MACE-MPA-0 (machine-learned potential) predicts that YSO [Cm] (remark: without LO-TO splitting) has a highest zone-center phonon frequency of 700 cm-1. PBEsol gives Y3ZnN [P4/mmm] (remark: without LO-TO splitting) a highest zone-center phonon frequency of 338 cm-1. PBEsol gives Sc3Pt4Zn2 [C2/m] (remark: without LO-TO splitting) a highest zone-center phonon frequency of 273 cm-1. PBEsol gives CsAgGeF6 [P312] (remark: without LO-TO splitting) a highest zone-center phonon frequency of 572 cm-1. HSE06 gives Ru2CoSi [F-43m] (remark: without LO-TO splitting) a highest zone-center phonon frequency of 268 cm-1. PET-OMat-S (machine-learned potential) predicts that Zr5Mn3 [P4/mmm] (remark: without LO-TO splitting) has a highest zone-center phonon frequency of 213 cm-1. PBEsol predicts that SrNb2Se6 [P-31m] (remark: without LO-TO splitting) has a highest zone-center phonon frequency of 244 cm-1. PET-OMat-S (machine-learned potential) predicts that NbVAu8Ag2 [P4/mmm] (remark: without LO-TO splitting) has a highest zone-center phonon frequency of 219 cm-1. PET-OMat-S (machine-learned potential) predicts that Ba4CuAuSb2 [P4/mmm] (remark: without LO-TO splitting) has a highest zone-center phonon frequency of 105 cm-1. SevenNet-l3i5 (machine-learned potential) gives ordered MnS0.75Se0.25 [P3m1] (remark: without LO-TO splitting) a highest zone-center phonon frequency of 279 cm-1. PET-OMat-S (machine-learned potential) gives BaCu2P2 [I4/mmm] (remark: without LO-TO splitting) a highest zone-center phonon frequency of 268 cm-1. PET-OMat-S (machine-learned potential) predicts that Mo2Ir3Co3 [P-6m2] (remark: without LO-TO splitting) has a highest zone-center phonon frequency of 241 cm-1. r2SCAN+D3(BJ) gives C4H10N2O4 [P2_12_12_1] (under 8 GPa pressure) (remark: without LO-TO splitting) a highest zone-center phonon frequency of 3622 cm-1. PET-OMAD-S (machine-learned potential) gives Li3PSe4 [I-42m] (remark: without LO-TO splitting) a highest zone-center phonon frequency of 427 cm-1. PBEsol predicts that CsNaLiNiO2 [I-4m2] (remark: without LO-TO splitting) has a highest zone-center phonon frequency of 631 cm-1. SevenNet-0 (machine-learned potential) gives Ba4SrPbN2Bi2 [Cmmm] (remark: without LO-TO splitting) a highest zone-center phonon frequency of 327 cm-1. PBEsol predicts that AgAl2S4 [P-42m] (remark: without LO-TO splitting) has a highest zone-center phonon frequency of 453 cm-1. PBEsol gives MnCo4Pd4 [I4/mmm] (remark: without LO-TO splitting) a highest zone-center phonon frequency of 274 cm-1. r2SCAN predicts that Ni2Au2Sn3 [Amm2] (remark: without LO-TO splitting) has a highest zone-center phonon frequency of 206 cm-1. PBEsol gives ZrSi5N8 [F-43m] (remark: without LO-TO splitting) a highest zone-center phonon frequency of 1051 cm-1. MACE-MPA-0 (machine-learned potential) gives LiLa2TaO6 [P2_1/c] (remark: without LO-TO splitting) a highest zone-center phonon frequency of 712 cm-1. PBEsol gives double perovskite Ba2MgUO6 ((111) plane strained biaxially by +3%, remaining dimensions unchanged) (remark: without LO-TO splitting) a highest zone-center phonon frequency of 705 cm-1. In experiments on unstrained Ba2MgUO6 (Fm-3m), the highest zone-centre phonon is 753 cm⁻¹ (powder, Raman). PBEsol predicts that ordered W0.75Mo0.25O3 [Pmmm] (remark: without LO-TO splitting) has a highest zone-center phonon frequency of 1016 cm-1. PBEsol gives Cs2SiF6 [Fm-3m] (remark: without LO-TO splitting) a highest zone-center phonon frequency of 703 cm-1. Experiment gives Cs2SiF6 (Fm-3m) a highest zone-centre phonon of 723 cm⁻¹ (powder, infrared absorption in Nujol mull).